Relaxed structures from a DFT study of Zn on W's site in WS2 (P63/mmc)

They can include metastable forms and reference structures, such as a clean host or a free molecule. Learned potentials proposed many of the starting structures, and made any amorphous part.

A periodic cell (S76W37Zn), relaxed in r2SCAN+rVV10:
114
Lattice="-11.0967 -8.2372 0 -12.6819 5.4914 0 -6.341 0 -12.4942" pbc="T T T"
S -15.741 -7.374 -10.945
S -23.756 -4.59 -10.941
S -20.587 -4.582 -10.924
S -14.33 -4.61 -10.899
S -17.427 -4.442 -10.943
S -25.301 -1.862 -10.947
S -12.702 -1.853 -10.938
S -9.545 -1.855 -10.933
S -22.178 -1.836 -10.933
S -19.03 -1.784 -10.937
S -15.85 -1.757 -10.949
S -23.803 0.907 -10.937
S -20.624 0.928 -10.939
S -17.451 0.943 -10.937
S -14.264 0.919 -10.937
S -11.125 0.896 -10.936
S -7.969 0.888 -10.916
S -15.823 3.639 -10.938
S -19.026 3.676 -10.927
W -14.197 -6.505 -9.374
Zn -17.38 -6.364 -9.351
W -25.331 -3.678 -9.373
W -22.18 -3.675 -9.372
W -12.709 -3.678 -9.372
W -19.05 -3.595 -9.37
W -15.901 -3.543 -9.372
W -23.761 -0.92 -9.373
W -20.61 -0.892 -9.372
W -17.438 -0.875 -9.372
W -14.263 -0.904 -9.372
W -11.127 -0.934 -9.371
W -7.969 -0.932 -9.371
W -22.217 1.814 -9.372
W -19.041 1.848 -9.372
W -15.848 1.829 -9.372
W -12.686 1.828 -9.372
W -9.543 1.796 -9.37
W -17.407 4.522 -9.373
S -15.74 -7.375 -7.797
S -20.589 -4.582 -7.817
S -14.329 -4.611 -7.846
S -11.121 -4.585 -7.808
S -17.428 -4.435 -7.792
S -25.302 -1.861 -7.799
S -12.702 -1.854 -7.805
S -9.546 -1.856 -7.811
S -22.179 -1.836 -7.812
S -19.031 -1.782 -7.806
S -15.85 -1.757 -7.794
S -20.624 0.928 -7.805
S -17.451 0.944 -7.806
S -14.265 0.92 -7.807
S -11.126 0.896 -7.806
S -7.976 0.884 -7.817
S -15.823 3.639 -7.807
S -12.661 3.647 -7.803
S -19.025 3.675 -7.817
S -17.435 -6.406 -4.689
S -14.264 -6.407 -4.685
S -11.096 -6.406 -4.682
S -22.192 -3.66 -4.684
S -19.023 -3.66 -4.686
S -15.85 -3.66 -4.686
S -12.682 -3.662 -4.685
S -9.512 -3.661 -4.685
S -20.608 -0.915 -4.684
S -17.437 -0.915 -4.685
S -14.266 -0.914 -4.685
S -11.095 -0.914 -4.686
S -7.925 -0.915 -4.687
S -4.754 -0.915 -4.685
S -19.023 1.832 -4.684
S -15.852 1.832 -4.684
S -12.681 1.832 -4.685
S -9.511 1.831 -4.687
S -14.267 4.578 -4.683
W -12.681 -7.321 -3.121
W -20.607 -4.576 -3.124
W -17.436 -4.575 -3.127
W -14.266 -4.576 -3.124
W -11.096 -4.575 -3.122
W -7.926 -4.576 -3.124
W -22.192 -1.83 -3.121
W -19.022 -1.83 -3.124
W -15.851 -1.83 -3.124
W -12.681 -1.83 -3.125
W -9.51 -1.83 -3.125
W -6.34 -1.829 -3.123
W -17.437 0.916 -3.124
W -14.266 0.916 -3.124
W -11.095 0.916 -3.125
W -7.925 0.916 -3.127
W -4.754 0.916 -3.126
W -15.851 3.662 -3.123
W -12.681 3.662 -3.123
S -14.267 -6.407 -1.561
S -11.095 -6.405 -1.559
S -22.192 -3.661 -1.562
S -19.022 -3.661 -1.564
S -15.851 -3.661 -1.564
S -12.682 -3.66 -1.562
S -9.51 -3.659 -1.562
S -6.342 -3.661 -1.563
S -20.606 -0.915 -1.561
S -17.437 -0.915 -1.564
S -14.266 -0.915 -1.564
S -11.096 -0.915 -1.564
S -7.926 -0.913 -1.564
S -4.754 -0.913 -1.562
S -15.852 1.831 -1.563
S -12.681 1.832 -1.563
S -9.51 1.831 -1.564
S -6.34 1.831 -1.566
S -14.266 4.577 -1.561

A periodic cell (S76W37Zn, charge -1, atomic moments summing to 0.8 μB), relaxed in r2SCAN+rVV10:
114
Lattice="-11.0967 -8.2372 0 -12.6819 5.4914 0 -6.341 0 -12.4942" pbc="T T T"
S -15.756 -7.379 -10.945
S -23.752 -4.585 -10.937
S -20.586 -4.587 -10.922
S -14.298 -4.595 -10.913
S -17.435 -4.473 -10.932
S -25.318 -1.854 -10.941
S -9.555 -1.863 -10.943
S -22.177 -1.834 -10.935
S -19.026 -1.783 -10.936
S -15.85 -1.778 -10.945
S -12.701 -1.847 -10.937
S -23.794 0.903 -10.934
S -20.614 0.93 -10.936
S -17.444 0.942 -10.937
S -14.264 0.917 -10.938
S -11.128 0.895 -10.937
S -7.994 0.862 -10.923
S -15.813 3.636 -10.941
S -19.025 3.691 -10.916
W -14.202 -6.452 -9.373
Zn -17.398 -6.388 -9.361
W -25.333 -3.679 -9.373
W -22.173 -3.666 -9.372
W -12.699 -3.673 -9.373
W -19.029 -3.596 -9.371
W -15.866 -3.574 -9.372
W -23.76 -0.925 -9.373
W -20.608 -0.893 -9.373
W -17.435 -0.879 -9.372
W -14.266 -0.904 -9.372
W -11.122 -0.937 -9.372
W -8.001 -0.949 -9.372
W -22.213 1.818 -9.373
W -15.841 1.827 -9.373
W -12.686 1.825 -9.372
W -9.558 1.804 -9.371
W -19.03 1.85 -9.373
W -17.373 4.536 -9.373
S -15.755 -7.381 -7.799
S -20.586 -4.586 -7.821
S -14.297 -4.596 -7.832
S -11.112 -4.589 -7.811
S -17.434 -4.469 -7.808
S -25.317 -1.854 -7.805
S -9.555 -1.864 -7.801
S -22.176 -1.833 -7.81
S -19.026 -1.781 -7.809
S -15.849 -1.777 -7.799
S -12.7 -1.847 -7.808
S -20.614 0.93 -7.81
S -17.443 0.943 -7.808
S -14.264 0.917 -7.807
S -11.129 0.895 -7.807
S -7.997 0.861 -7.816
S -15.813 3.636 -7.805
S -19.024 3.691 -7.83
S -12.656 3.652 -7.808
S -17.436 -6.406 -4.69
S -14.265 -6.406 -4.686
S -11.096 -6.406 -4.681
S -22.192 -3.659 -4.684
S -19.023 -3.66 -4.687
S -15.851 -3.661 -4.687
S -12.681 -3.662 -4.683
S -9.512 -3.661 -4.683
S -20.609 -0.915 -4.684
S -17.437 -0.915 -4.686
S -14.266 -0.915 -4.684
S -11.096 -0.915 -4.684
S -7.926 -0.915 -4.688
S -4.755 -0.915 -4.687
S -19.023 1.832 -4.686
S -15.852 1.832 -4.685
S -12.681 1.832 -4.684
S -9.511 1.832 -4.687
S -14.267 4.578 -4.684
W -12.682 -7.321 -3.121
W -20.608 -4.575 -3.124
W -17.437 -4.575 -3.127
W -14.266 -4.576 -3.123
W -11.096 -4.576 -3.12
W -7.926 -4.576 -3.124
W -22.192 -1.83 -3.12
W -19.023 -1.83 -3.124
W -15.852 -1.831 -3.124
W -12.681 -1.831 -3.123
W -9.51 -1.83 -3.124
W -6.34 -1.829 -3.125
W -17.437 0.916 -3.125
W -14.267 0.916 -3.124
W -11.096 0.916 -3.124
W -7.925 0.916 -3.128
W -4.754 0.916 -3.127
W -15.852 3.663 -3.124
W -12.681 3.663 -3.123
S -14.268 -6.406 -1.561
S -11.096 -6.406 -1.558
S -22.192 -3.661 -1.56
S -19.022 -3.661 -1.564
S -15.852 -3.661 -1.563
S -12.681 -3.66 -1.56
S -9.51 -3.66 -1.561
S -6.341 -3.66 -1.564
S -20.606 -0.914 -1.561
S -17.437 -0.915 -1.564
S -14.267 -0.915 -1.563
S -11.095 -0.915 -1.562
S -7.925 -0.913 -1.565
S -4.755 -0.913 -1.564
S -15.852 1.831 -1.564
S -12.681 1.833 -1.562
S -9.509 1.831 -1.565
S -6.34 1.831 -1.566
S -14.267 4.577 -1.56

A periodic cell (S76W37Zn, charge -3, atomic moments summing to 0.8 μB), relaxed in r2SCAN+rVV10:
114
Lattice="-11.0967 -8.2372 0 -12.6819 5.4914 0 -6.341 0 -12.4942" pbc="T T T"
S -15.778 -7.366 -10.925
S -23.751 -4.584 -10.935
S -20.581 -4.585 -10.917
S -14.286 -4.588 -10.918
S -17.439 -4.479 -10.928
S -9.55 -1.855 -10.943
S -25.322 -1.849 -10.942
S -22.173 -1.831 -10.935
S -19.023 -1.776 -10.944
S -15.851 -1.785 -10.944
S -12.7 -1.844 -10.934
S -23.789 0.903 -10.934
S -20.612 0.936 -10.934
S -17.437 0.944 -10.936
S -14.264 0.918 -10.939
S -11.13 0.895 -10.944
S -7.996 0.872 -10.92
S -15.81 3.643 -10.945
S -19.022 3.687 -10.916
Zn -17.419 -6.383 -9.36
W -14.198 -6.431 -9.372
W -25.333 -3.674 -9.373
W -22.172 -3.664 -9.373
W -12.695 -3.674 -9.373
W -19.031 -3.578 -9.373
W -15.839 -3.586 -9.372
W -7.983 -0.962 -9.372
W -23.76 -0.93 -9.373
W -20.601 -0.889 -9.373
W -17.437 -0.879 -9.373
W -14.273 -0.902 -9.372
W -11.121 -0.931 -9.372
W -22.215 1.826 -9.373
W -15.835 1.835 -9.372
W -12.685 1.819 -9.372
W -9.575 1.805 -9.372
W -19.024 1.851 -9.372
W -17.376 4.53 -9.372
S -15.775 -7.368 -7.815
S -20.582 -4.584 -7.828
S -14.285 -4.588 -7.827
S -11.107 -4.589 -7.811
S -17.439 -4.477 -7.814
S -9.55 -1.856 -7.801
S -25.321 -1.849 -7.803
S -22.173 -1.831 -7.811
S -19.023 -1.776 -7.801
S -15.852 -1.785 -7.801
S -12.7 -1.844 -7.81
S -20.612 0.936 -7.811
S -17.437 0.944 -7.809
S -14.264 0.918 -7.806
S -11.13 0.894 -7.801
S -8 0.87 -7.818
S -15.81 3.643 -7.8
S -19.022 3.686 -7.828
S -12.654 3.653 -7.81
S -17.436 -6.406 -4.694
S -14.265 -6.407 -4.688
S -11.096 -6.406 -4.682
S -22.193 -3.659 -4.685
S -19.023 -3.66 -4.69
S -15.851 -3.661 -4.69
S -12.68 -3.662 -4.685
S -9.512 -3.662 -4.684
S -20.61 -0.915 -4.684
S -17.438 -0.915 -4.688
S -14.265 -0.915 -4.686
S -11.095 -0.916 -4.687
S -7.926 -0.915 -4.691
S -4.754 -0.914 -4.69
S -19.023 1.831 -4.687
S -15.852 1.832 -4.686
S -12.681 1.833 -4.685
S -9.511 1.832 -4.691
S -14.266 4.579 -4.685
W -12.682 -7.321 -3.12
W -20.607 -4.575 -3.124
W -17.437 -4.575 -3.129
W -14.266 -4.576 -3.124
W -11.096 -4.576 -3.119
W -7.926 -4.576 -3.123
W -22.193 -1.83 -3.119
W -19.023 -1.83 -3.124
W -15.852 -1.831 -3.126
W -12.68 -1.831 -3.123
W -9.51 -1.83 -3.124
W -6.34 -1.829 -3.125
W -17.437 0.916 -3.125
W -14.266 0.916 -3.124
W -11.095 0.916 -3.126
W -7.925 0.916 -3.13
W -4.754 0.916 -3.128
W -15.852 3.663 -3.124
W -12.681 3.663 -3.123
S -14.268 -6.407 -1.56
S -11.097 -6.406 -1.555
S -22.192 -3.661 -1.558
S -19.021 -3.661 -1.563
S -15.853 -3.662 -1.563
S -12.682 -3.661 -1.558
S -9.511 -3.66 -1.557
S -6.34 -3.66 -1.562
S -20.607 -0.915 -1.558
S -17.437 -0.916 -1.563
S -14.267 -0.915 -1.563
S -11.095 -0.914 -1.562
S -7.924 -0.913 -1.565
S -4.755 -0.913 -1.563
S -15.852 1.831 -1.562
S -12.681 1.831 -1.561
S -9.509 1.83 -1.565
S -6.34 1.831 -1.567
S -14.267 4.578 -1.558

A periodic cell (S36W17Zn, charge +1, net moment 1 μB), relaxed in HSE06:
54
Lattice="9.5115 0 0 4.7557 8.2372 0 0 0 12.4942" pbc="T T T"
S 1.68 0.83 1.549
S 7.949 6.425 1.514
S 4.779 0.906 1.56
S 7.912 0.9 1.581
S 3.117 3.63 1.598
S 6.35 3.653 1.588
S 9.485 3.796 1.556
S 4.754 6.404 1.577
S 11.094 6.434 1.554
W 3.203 1.75 3.117
W 6.314 1.803 3.127
Zn 9.584 1.882 3.135
W 4.736 4.559 3.118
W 7.888 4.682 3.123
W 11.045 4.651 3.117
W 6.4 7.234 3.114
W 9.512 7.327 3.118
W 12.652 7.302 3.112
S 3.114 3.633 4.637
S 1.674 0.829 4.682
S 4.77 0.904 4.681
S 7.901 0.9 4.666
S 6.348 3.658 4.657
S 9.486 3.806 4.692
S 4.752 6.406 4.654
S 7.947 6.429 4.722
S 11.097 6.437 4.679
S 3.17 1.828 7.823
S 6.339 1.827 7.822
S 9.511 1.829 7.821
S 4.753 4.574 7.823
S 7.925 4.575 7.822
S 11.094 4.574 7.82
S 6.339 7.32 7.823
S 9.509 7.323 7.823
S 12.682 7.322 7.821
W 1.589 0.919 9.368
W 4.76 0.92 9.37
W 7.931 0.92 9.367
W 3.173 3.664 9.368
W 6.345 3.664 9.367
W 9.515 3.666 9.367
W 4.759 6.411 9.369
W 7.929 6.41 9.368
W 11.101 6.41 9.366
S 3.167 1.829 10.915
S 6.341 1.83 10.914
S 9.51 1.831 10.914
S 4.753 4.575 10.913
S 7.924 4.576 10.912
S 11.094 4.577 10.912
S 6.339 7.322 10.914
S 9.511 7.32 10.912
S 12.678 7.322 10.913

A periodic cell (S36W17Zn), relaxed in HSE06:
54
Lattice="9.5115 0 0 4.7557 8.2372 0 0 0 12.4942" pbc="T T T"
S 7.95 6.424 1.503
S 1.692 0.819 1.552
S 4.782 0.904 1.557
S 7.927 0.914 1.595
S 3.103 3.625 1.603
S 6.34 3.656 1.585
S 9.482 3.81 1.557
S 4.748 6.402 1.58
S 11.097 6.441 1.557
W 3.209 1.736 3.117
W 6.314 1.816 3.12
Zn 9.606 1.89 3.139
W 4.726 4.556 3.118
W 7.866 4.692 3.122
W 11.034 4.662 3.117
W 6.403 7.211 3.116
W 9.509 7.325 3.118
W 12.662 7.3 3.12
S 3.103 3.624 4.632
S 1.691 0.818 4.683
S 4.779 0.903 4.68
S 7.916 0.907 4.655
S 6.338 3.656 4.655
S 9.482 3.819 4.691
S 4.75 6.401 4.656
S 7.949 6.427 4.734
S 11.096 6.439 4.68
S 3.169 1.829 7.819
S 6.34 1.829 7.819
S 9.511 1.83 7.818
S 4.751 4.574 7.82
S 7.923 4.575 7.82
S 11.095 4.575 7.818
S 6.338 7.321 7.821
S 9.511 7.323 7.821
S 12.681 7.322 7.818
W 1.588 0.919 9.368
W 4.759 0.92 9.368
W 7.93 0.919 9.367
W 3.171 3.663 9.367
W 6.343 3.663 9.368
W 9.515 3.664 9.366
W 4.757 6.41 9.367
W 7.929 6.41 9.367
W 11.101 6.41 9.367
S 3.169 1.829 10.917
S 6.341 1.829 10.916
S 9.51 1.83 10.916
S 4.752 4.574 10.915
S 7.924 4.574 10.913
S 11.094 4.576 10.915
S 6.338 7.321 10.915
S 9.512 7.321 10.914
S 12.68 7.322 10.916

A periodic cell (S36W17Zn, charge -1, net moment 1 μB), relaxed in HSE06:
54
Lattice="9.5115 0 0 4.7557 8.2372 0 0 0 12.4942" pbc="T T T"
S 7.95 6.425 1.528
S 1.664 0.845 1.563
S 4.76 0.905 1.554
S 7.881 0.889 1.581
S 3.144 3.648 1.591
S 6.357 3.652 1.591
S 9.493 3.779 1.561
S 4.756 6.415 1.583
S 11.088 6.423 1.553
W 3.211 1.784 3.118
W 6.294 1.799 3.119
Zn 9.559 1.876 3.13
W 4.751 4.571 3.119
W 11.081 4.641 3.119
W 7.908 4.673 3.12
W 6.398 7.258 3.117
W 9.507 7.322 3.119
W 12.643 7.285 3.119
S 3.144 3.647 4.646
S 6.356 3.652 4.648
S 1.665 0.843 4.674
S 4.759 0.904 4.684
S 7.877 0.885 4.661
S 9.493 3.783 4.682
S 4.757 6.415 4.654
S 7.949 6.427 4.709
S 11.088 6.422 4.684
S 3.169 1.83 7.819
S 6.341 1.829 7.818
S 9.511 1.83 7.817
S 4.754 4.575 7.819
S 7.925 4.575 7.819
S 11.095 4.575 7.818
S 6.339 7.322 7.82
S 9.511 7.323 7.82
S 12.681 7.323 7.818
W 1.589 0.919 9.368
W 4.76 0.921 9.368
W 7.931 0.919 9.368
W 3.173 3.664 9.368
W 6.345 3.663 9.368
W 9.515 3.664 9.367
W 4.759 6.41 9.368
W 7.929 6.41 9.368
W 11.102 6.41 9.367
S 3.169 1.829 10.918
S 6.342 1.829 10.918
S 9.511 1.83 10.918
S 4.754 4.574 10.916
S 7.925 4.574 10.915
S 11.096 4.575 10.916
S 6.34 7.322 10.916
S 9.512 7.321 10.915
S 12.681 7.322 10.917

A periodic cell (S36W17Zn, charge -2), relaxed in HSE06 with forces of up to 0.12 eV/Å left:
54
Lattice="9.5115 0 0 4.7557 8.2372 0 0 0 12.4942" pbc="T T T"
S 7.958 6.42 1.534
S 11.081 6.403 1.547
S 1.649 0.853 1.569
S 4.745 0.915 1.561
S 7.856 0.869 1.576
S 3.175 3.669 1.576
S 6.362 3.66 1.579
S 9.495 3.746 1.575
S 4.762 6.436 1.584
W 3.2 1.835 3.115
W 6.284 1.821 3.118
Zn 9.521 1.849 3.134
W 4.767 4.588 3.117
W 11.11 4.616 3.117
W 7.923 4.656 3.117
W 6.417 7.274 3.115
W 9.507 7.314 3.116
W 12.626 7.27 3.117
S 4.763 6.436 4.649
S 1.651 0.85 4.662
S 4.743 0.913 4.672
S 7.848 0.862 4.667
S 3.174 3.668 4.656
S 6.362 3.66 4.654
S 9.497 3.751 4.665
S 7.957 6.422 4.698
S 11.08 6.401 4.686
S 3.17 1.831 7.817
S 6.342 1.829 7.816
S 9.512 1.831 7.817
S 4.756 4.577 7.82
S 7.927 4.576 7.817
S 11.095 4.575 7.816
S 6.341 7.323 7.818
S 9.512 7.324 7.82
S 12.681 7.324 7.816
W 1.59 0.918 9.37
W 4.759 0.922 9.37
W 7.93 0.918 9.369
W 3.173 3.664 9.37
W 6.346 3.663 9.37
W 9.515 3.666 9.369
W 4.759 6.412 9.37
W 7.929 6.41 9.37
W 11.103 6.409 9.369
S 3.169 1.829 10.923
S 6.343 1.828 10.923
S 9.512 1.83 10.921
S 4.756 4.576 10.919
S 7.927 4.575 10.921
S 11.096 4.575 10.921
S 6.341 7.324 10.922
S 9.514 7.322 10.92
S 12.681 7.324 10.923

A periodic cell (S36W17Zn, charge -3, net moment 1 μB), relaxed in HSE06 with forces of up to 0.15 eV/Å left:
54
Lattice="9.5115 0 0 4.7557 8.2372 0 0 0 12.4942" pbc="T T T"
S 4.753 0.908 1.542
S 7.952 6.421 1.542
S 11.084 6.413 1.54
S 1.641 0.865 1.572
S 7.873 0.884 1.581
S 3.165 3.661 1.581
S 6.354 3.663 1.581
S 9.498 3.74 1.569
S 4.762 6.425 1.588
W 3.221 1.816 3.118
W 6.271 1.818 3.117
Zn 9.536 1.859 3.132
W 4.757 4.579 3.118
W 7.919 4.649 3.116
W 11.106 4.631 3.117
W 6.406 7.277 3.12
W 9.51 7.32 3.118
W 12.627 7.267 3.12
S 1.646 0.861 4.667
S 4.754 0.907 4.693
S 7.869 0.877 4.662
S 3.164 3.661 4.654
S 6.356 3.663 4.651
S 9.499 3.74 4.669
S 4.763 6.422 4.653
S 7.952 6.42 4.693
S 11.083 6.41 4.696
S 3.17 1.829 7.813
S 6.343 1.827 7.812
S 9.512 1.831 7.814
S 4.757 4.577 7.814
S 7.927 4.575 7.815
S 11.095 4.575 7.813
S 6.339 7.322 7.815
S 9.512 7.324 7.815
S 12.68 7.326 7.811
W 1.59 0.917 9.367
W 4.759 0.921 9.369
W 7.929 0.918 9.368
W 3.173 3.663 9.368
W 6.345 3.66 9.368
W 9.515 3.666 9.369
W 4.757 6.412 9.369
W 7.928 6.41 9.369
W 11.102 6.409 9.368
S 3.168 1.829 10.925
S 6.343 1.826 10.927
S 9.512 1.83 10.921
S 4.757 4.576 10.922
S 7.925 4.574 10.921
S 11.096 4.576 10.923
S 6.34 7.324 10.923
S 9.513 7.322 10.922
S 12.68 7.326 10.925

A periodic cell (S36W17Zn, charge -4), relaxed in HSE06:
54
Lattice="9.5115 0 0 4.7557 8.2372 0 0 0 12.4942" pbc="T T T"
S 4.761 0.901 1.52
S 11.089 6.426 1.527
S 1.633 0.876 1.575
S 7.874 0.884 1.562
S 3.153 3.648 1.58
S 6.343 3.663 1.571
S 9.505 3.743 1.554
S 4.762 6.406 1.581
S 7.938 6.42 1.554
W 3.238 1.792 3.116
W 6.263 1.814 3.107
Zn 9.514 1.853 3.106
W 4.748 4.568 3.112
W 7.913 4.627 3.105
W 11.097 4.648 3.108
W 6.377 7.278 3.119
W 9.518 7.327 3.112
W 12.635 7.258 3.115
S 3.151 3.651 4.643
S 6.348 3.663 4.642
S 1.647 0.868 4.667
S 4.769 0.9 4.704
S 7.882 0.881 4.655
S 9.505 3.728 4.654
S 4.758 6.401 4.652
S 7.942 6.412 4.67
S 11.088 6.42 4.697
S 3.172 1.829 7.799
S 6.343 1.823 7.794
S 9.514 1.833 7.798
S 4.761 4.577 7.796
S 7.924 4.574 7.802
S 11.097 4.575 7.8
S 6.337 7.32 7.801
S 9.514 7.323 7.799
S 12.68 7.327 7.793
W 1.591 0.916 9.351
W 4.763 0.916 9.354
W 7.931 0.919 9.354
W 3.178 3.666 9.354
W 6.343 3.652 9.354
W 9.515 3.666 9.356
W 4.753 6.412 9.354
W 7.928 6.41 9.354
W 11.101 6.412 9.353
S 3.171 1.829 10.908
S 6.344 1.823 10.916
S 9.516 1.83 10.909
S 4.761 4.577 10.911
S 7.922 4.573 10.905
S 11.098 4.577 10.907
S 6.338 7.322 10.907
S 9.515 7.322 10.909
S 12.68 7.327 10.911

A periodic cell (S36W17Zn, charge +2), relaxed in HSE06 with forces of up to 0.13 eV/Å left:
54
Lattice="9.5115 0 0 4.7557 8.2372 0 0 0 12.4942" pbc="T T T"
S 7.668 0.756 1.379
S 1.752 0.777 1.555
S 4.724 0.897 1.62
S 6.349 3.671 1.644
S 9.482 3.826 1.627
S 4.767 6.383 1.618
S 7.96 6.399 1.602
S 11.051 6.368 1.621
S 3.099 3.622 1.712
Zn 9.413 1.717 2.482
W 6.307 1.801 3.13
W 12.64 7.296 3.099
W 3.207 1.753 3.234
W 4.743 4.563 3.188
W 7.896 4.673 3.229
W 6.406 7.245 3.175
W 9.514 7.327 3.192
W 11.052 4.645 3.26
S 8.091 1.014 4.466
S 1.643 0.879 4.691
S 4.824 0.913 4.743
S 3.147 3.647 4.748
S 6.355 3.633 4.717
S 4.741 6.439 4.69
S 11.134 6.49 4.745
S 9.497 3.807 4.772
S 7.937 6.447 4.799
S 3.171 1.826 7.786
S 6.346 1.825 7.786
S 9.513 1.83 7.791
S 4.758 4.577 7.782
S 7.933 4.577 7.784
S 11.091 4.574 7.783
S 6.344 7.326 7.785
S 9.511 7.323 7.789
S 12.685 7.328 7.783
W 1.593 0.921 9.33
W 4.764 0.922 9.328
W 7.936 0.922 9.331
W 3.178 3.667 9.32
W 6.351 3.668 9.319
W 9.519 3.669 9.328
W 4.765 6.415 9.322
W 7.932 6.413 9.325
W 11.105 6.413 9.322
S 3.171 1.834 10.871
S 6.341 1.837 10.868
S 9.513 1.833 10.877
S 4.756 4.577 10.865
S 7.923 4.579 10.87
S 11.102 4.579 10.868
S 6.342 7.321 10.871
S 9.514 7.321 10.87
S 12.683 7.319 10.866

A periodic cell (S36W17Zn, charge -2, net moment 2 μB), relaxed in HSE06 with forces of up to 0.14 eV/Å left:
54
Lattice="9.5115 0 0 4.7557 8.2372 0 0 0 12.4942" pbc="T T T"
S 4.769 0.898 1.533
S 7.943 6.422 1.54
S 11.088 6.434 1.536
S 1.655 0.864 1.567
S 7.895 0.897 1.588
S 3.135 3.641 1.596
S 6.349 3.661 1.584
S 9.503 3.76 1.562
S 4.758 6.408 1.582
W 3.237 1.774 3.119
W 6.279 1.811 3.118
Zn 9.557 1.874 3.131
W 4.743 4.567 3.118
W 7.902 4.65 3.118
W 11.081 4.662 3.117
W 6.384 7.262 3.119
W 9.515 7.328 3.118
W 12.642 7.274 3.12
S 3.134 3.643 4.64
S 1.658 0.862 4.672
S 4.771 0.897 4.704
S 7.891 0.891 4.655
S 6.349 3.661 4.651
S 9.502 3.763 4.678
S 4.758 6.407 4.656
S 7.944 6.422 4.697
S 11.087 6.432 4.7
S 3.169 1.829 7.816
S 6.342 1.828 7.815
S 9.511 1.831 7.816
S 4.754 4.576 7.818
S 7.926 4.575 7.816
S 11.095 4.575 7.815
S 6.339 7.322 7.817
S 9.511 7.324 7.819
S 12.681 7.325 7.814
W 1.589 0.918 9.368
W 4.759 0.921 9.369
W 7.93 0.919 9.368
W 3.172 3.663 9.368
W 6.345 3.662 9.368
W 9.515 3.665 9.368
W 4.758 6.411 9.368
W 7.928 6.409 9.368
W 11.102 6.41 9.367
S 3.168 1.829 10.921
S 6.343 1.828 10.922
S 9.511 1.83 10.92
S 4.755 4.575 10.918
S 7.926 4.574 10.919
S 11.096 4.576 10.92
S 6.34 7.323 10.92
S 9.513 7.321 10.918
S 12.681 7.324 10.921

A periodic cell (S36W17Zn, net moment 2 μB), relaxed in HSE06:
54
Lattice="9.5115 0 0 4.7557 8.2372 0 0 0 12.4942" pbc="T T T"
S 7.948 6.422 1.541
S 1.661 0.848 1.557
S 4.762 0.91 1.564
S 7.876 0.88 1.567
S 3.152 3.653 1.587
S 6.359 3.651 1.589
S 9.494 3.767 1.565
S 4.755 6.422 1.584
S 11.088 6.419 1.556
W 3.198 1.792 3.116
W 6.303 1.8 3.123
Zn 9.548 1.858 3.136
W 4.753 4.573 3.119
W 11.077 4.629 3.12
W 7.93 4.651 3.121
W 6.4 7.283 3.116
W 9.514 7.325 3.119
W 12.634 7.296 3.117
S 3.152 3.652 4.649
S 4.755 6.423 4.65
S 1.658 0.847 4.676
S 4.756 0.908 4.674
S 7.867 0.878 4.68
S 6.357 3.653 4.653
S 9.495 3.777 4.684
S 7.946 6.424 4.696
S 11.09 6.421 4.681
S 3.17 1.829 7.819
S 6.34 1.829 7.819
S 9.511 1.83 7.818
S 4.755 4.576 7.82
S 7.926 4.576 7.819
S 11.096 4.575 7.818
S 6.34 7.322 7.82
S 9.511 7.323 7.82
S 12.682 7.322 7.819
W 1.589 0.919 9.368
W 4.76 0.92 9.368
W 7.93 0.919 9.367
W 3.174 3.664 9.367
W 6.345 3.664 9.367
W 9.515 3.665 9.366
W 4.759 6.411 9.368
W 7.929 6.41 9.367
W 11.102 6.41 9.367
S 3.169 1.83 10.917
S 6.341 1.83 10.916
S 9.511 1.831 10.916
S 4.755 4.575 10.915
S 7.926 4.575 10.914
S 11.096 4.576 10.915
S 6.34 7.322 10.915
S 9.512 7.321 10.915
S 12.68 7.322 10.916

A periodic cell (S36W17Zn, charge -1, net moment 3 μB), relaxed in HSE06 with forces of up to 0.14 eV/Å left:
54
Lattice="9.5115 0 0 4.7557 8.2372 0 0 0 12.4942" pbc="T T T"
S 1.646 0.861 1.554
S 4.767 0.907 1.553
S 7.895 0.894 1.57
S 3.149 3.651 1.586
S 6.349 3.659 1.584
S 9.496 3.749 1.554
S 4.757 6.412 1.583
S 7.941 6.419 1.552
S 11.092 6.423 1.552
W 3.208 1.793 3.117
W 6.3 1.809 3.12
Zn 9.554 1.868 3.13
W 4.745 4.568 3.118
W 7.922 4.631 3.119
W 11.082 4.629 3.119
W 6.383 7.29 3.117
W 9.516 7.327 3.118
W 12.644 7.296 3.117
S 3.149 3.65 4.65
S 1.646 0.859 4.683
S 4.764 0.906 4.684
S 7.889 0.892 4.673
S 6.348 3.66 4.653
S 9.497 3.755 4.688
S 4.757 6.412 4.652
S 7.941 6.42 4.684
S 11.093 6.424 4.684
S 3.17 1.829 7.819
S 6.341 1.828 7.818
S 9.511 1.83 7.818
S 4.755 4.576 7.819
S 7.926 4.575 7.818
S 11.095 4.575 7.817
S 6.339 7.322 7.819
S 9.51 7.322 7.82
S 12.682 7.323 7.817
W 1.589 0.919 9.368
W 4.76 0.92 9.369
W 7.93 0.919 9.368
W 3.173 3.664 9.368
W 6.345 3.663 9.368
W 9.515 3.665 9.368
W 4.759 6.411 9.369
W 7.928 6.409 9.368
W 11.102 6.41 9.367
S 3.169 1.829 10.919
S 6.342 1.829 10.919
S 9.511 1.831 10.918
S 4.755 4.575 10.917
S 7.926 4.575 10.918
S 11.096 4.576 10.917
S 6.34 7.323 10.919
S 9.511 7.321 10.916
S 12.68 7.323 10.918
